Computed values

Compound	Space group	System	measured	Theory	Result
Mg2SSe	P-4m2	-	-	PBEsol	min. optical phonon freq. at Γ (imag. as negative) 96.47 cm⁻¹; orientationally averaged electronic relative permittivity εr,∞ 4.436; isotropically averaged refractive index n(λ → ∞) 2.106; birefringence (ne − no) 0.002
VRhSr4O8	P4/mmm	-	-	PBE+U	formation energy from the elements -2.7 eV atom⁻¹
W2V2S5Te3	Cm	+1.2% biaxial strain in the (100) plane	-	r²SCAN+D3(BJ)	density of states within about 0.4 eV of the Fermi energy 0.404 states/eV per atom; strain energy 3.329 meV per atom; average in-plane stress (tensile positive) 2.314 GPa
Be4Se3S	P-43m	-	-	PBEsol	V/N 16 A^3/atom
Ge3Si5	Cm	+2% uniaxial strain along [100]	-	PBEsol	computed VBM–CBM gap 0.3 eV
Si7C6Ge	Cm	at 8 GPa	-	PET-OMAD-S (machine-learned potential)	V/N 11 A^3/atom
wurtzite MgO	P6_3mc	in the unit cell of ZnO	unstrained MgO (Fm-3m): Poisson's ratio = 0.18 (295 K, Voigt-Reuss-Hill average of measured elastic constants), longitudinal speed of sound = 9.71 km/s (Voigt-Reuss-Hill average of measured elastic constants), Debye temperature = 945 K (300 K, from elastic constants); unstrained MgO (rock salt, Fm-3m): transverse speed of sound = 6.04 km/s (293 K, Hill average of single-crystal constants, resonance)	CHGNet 0.3.0 (machine-learned potential)	C44 34.46 GPa; Voigt-Reuss-Hill Poisson ratio ν_VRH 0.337; longitudinal wave velocity of the polycrystalline aggregate 6.996 km/s; speed of sound (shear waves, polycrystal) 3.473 km/s; θD^el 501.3 K
SnPb2Se3	P-3m1	-	-	PBE	a 4.360 angstrom; lattice constant c 10.69 angstrom; density 7.270 g/cm3; average nearest-neighbor distance 3.072 angstrom; distance from lead to the closest atom in its first coordination shell 3.101 angstrom; longest Pb–X distance (X = first-shell neighbor) 3.107 angstrom
Ti2GaTlS6	Pmm2	under biaxial strain of -1.6% in the (001) plane	-	PBEsol	directionally averaged hole effective mass (harmonic mean) 0.687 m_0
FeZrBa2O6	Fm-3m	-	-	MACE-MPA-0 (machine-learned potential)	K0 116 GPa
YSc2Al2N5	R3m	R3m order with 20% unlike pairs	-	PBEsol	V/N 11 A^3/atom
Ta4Cr4Si7	I4/mmm	-	-	PBE	formation energy from the elements -0.4 eV atom⁻¹
Ni2CoMn	Pmmm	-	-	PET-OMat-S (machine-learned potential)	K0 157 GPa
RuBiO3	R3m	-	-	MACE-MPA-0 (machine-learned potential)	min. optical phonon freq. at Γ (imag. as negative) 80.41 cm⁻¹
Ti2P4S	P-6m2	-	-	PBEsol	V/N 21 A^3/atom
Bi2Sb2Se3Te3	Cm	-	-	PET-OMat-S+D3(BJ) (machine-learned potential)	V/N 30 A^3/atom